First-principles data

SrTiO3 (space group P4mm) was studied in TPSS (remark: doubtful), where its V/N equals 12.1 Å3/atom. In experiments on SrTiO3 (Pm-3m), the volume is 11.91 Å³/atom (diffraction).
tetragonal Sr2HfRuO6 (space group I4/m) was studied in SevenNet-l3i5 (machine-learned potential), where its V/N equals 13.2 Å3/atom.